[HSE06 hybrid DFT] AgF in P63/mmc (remark: doubtful: it relaxed to a cell whose proportions differ from the given one's by over 8%): calculated smallest direct gap = 1.998 eV [measured: AgF (Fm-3m): smallest direct gap 4.63 eV (single crystal, direct transition at zone centre)]
[r²SCAN+SOC] S1 Se1 Te2 Zn4 in Amm2: calculated smallest direct gap = 1.169 eV
[r2SCAN meta-GGA] α-quartz silicon(IV) oxide, strained +2.25% in shear between [1-100] and [0001]: calculated smallest direct gap = 6.879 eV [measured: unstrained SiO2 (P42/mnm): optical gap 8.75 eV (single crystal, 290 K, optical absorption threshold)]
[HSE06 hybrid DFT] Ga5 P3 Sb2 in R3m, under biaxial strain of +1% in the (11-20) plane: calculated smallest direct gap = 0.166 eV, energy relative to the unstrained cell = 2.424 meV/atom, mean in-plane stress, positive in tension = 1.611 GPa
[N12-SX] Br1 Cl2 Ga1 in P1: calculated smallest direct gap = 4.458 eV
[HSE06 hybrid DFT] Au4 Cs2 K1 Rb1 Se4 in Imm2, +2% uniaxial deformation along [100], cell otherwise fixed: calculated smallest direct gap = 2.890 eV
[DD-RSH-CAM] O4 Si1 Sn1 in Cmmm, under biaxial strain of +1% in the (010) plane: calculated smallest direct gap = 5.245 eV
[DFT-LDA] Mg4 Se1 Te3 in Cmmm (remark: doubtful: the gap is so narrow that the bands may be crossed or inverted): calculated smallest direct gap = 0.274 eV
[M06-SX] Ag2 Cl3 Cs1 in Immm: calculated smallest direct gap = 3.845 eV
[HSE06 hybrid DFT] Al2 Bi3 Ga1 H3 Rb3 in R3: calculated smallest direct gap = 0.880 eV
[DD-r²SCANH] Mg1 O2 Zn1 in Pmn21, under biaxial strain of +0.8% in the (001) plane: calculated smallest direct gap = 4.710 eV [measured: Mg1 O2 Zn1 (alloy, P63mc): band gap 4.5 eV (film)]
[HSE06 hybrid DFT] Ga1 Sb1 Te1 Zn1 in R3m: calculated smallest direct gap = 1.235 eV
[HSE06 hybrid DFT] Pt2 S1 Se3 in P-3m1: calculated smallest direct gap = 0.935 eV
[HSE06 hybrid DFT] InAl2N3 in P3m1, +1.5% uniaxial strain along [0001]: calculated smallest direct gap = 2.169 eV
[HISS] Hg5 Pb3 S6 Se2 in P3m1: calculated smallest direct gap = 0.775 eV
[HSE06 hybrid DFT] AlAs (aluminium arsenide) in P42/mnm, under uniaxial strain of -3.6% in the [110] direction: calculated smallest direct gap = 1.857 eV [measured: unstrained AlAs (F-43m): smallest direct gap 3.02 eV (298 K, at zone centre)]
[r2SCAN meta-GGA] Ca3 S7 Se1 Zn5 in P3m1: calculated smallest direct gap = 1.916 eV
[DD-RSH-CAM] perovskite KZnF3 in Pm-3m: calculated smallest direct gap = 12.27 eV
[HISS] PbO (plumbous oxide) in I4/m, strained +3.6% in shear between [100] and [001]: calculated smallest direct gap = 2.713 eV [measured: unstrained PbO (P4/nmm): smallest direct gap 2.84 eV (300 K, optical absorption)]
[MS0] Al1 In1 Mg1 O4 in R3m, under uniaxial strain of +2% in the [0001] direction: calculated smallest direct gap = 3.382 eV
[r²SCAN+D4] K1 Li1 O4 Zn3 in Cm: calculated smallest direct gap = 2.163 eV
[HSE06 hybrid DFT] Hg2 Mg2 S3 Se1 in P3m1, using the Mg2Cd2S3Se cell parameters: calculated smallest direct gap = 1.183 eV
[M08-SO] Au1 Ga1 Te2 in P1: calculated smallest direct gap = 2.986 eV
[HSE06 hybrid DFT] MgHgS2 in P-4m2, -3% uniaxial strain along [100]: calculated smallest direct gap = 1.905 eV
[HSEsol] 3R-WS2 in R3m, at 1.5 GPa: calculated smallest direct gap = 2.361 eV [measured: WS2 (3R, R3m) at ambient pressure: smallest direct gap 2.06 eV (77 K, A exciton transition energy, exciton binding not added)]
[HISS] CuGa3As2Te2 in P-4m2, +1% biaxial strain in the (110) plane: calculated smallest direct gap = 1.216 eV, energy relative to the unstrained cell = 1.558 meV/atom, mean in-plane stress, positive in tension = 1.009 GPa
[M11] Ga6Se5S in P3m1: calculated smallest direct gap = 6.234 eV
[HSE06+D3(BJ)] S in C2221: calculated smallest direct gap = 2.906 eV
[GW (G₀W₀@r²SCAN)] montroydite (mercury monoxide) in Pnma, under biaxial strain of +2% in the (001) plane: calculated smallest direct gap = 3.057 eV
[evGW0@r²SCAN] Bi1 Cu1 O2 in P63/mmc: calculated smallest direct gap = 2.007 eV
[rVV10] Ga3 In3 S3 Se1 Te2 in P31m: calculated smallest direct gap = 0.437 eV
[r²SCAN+rVV10] Ba1 O8 Sr1 W2 in I-4: calculated smallest direct gap = 5.044 eV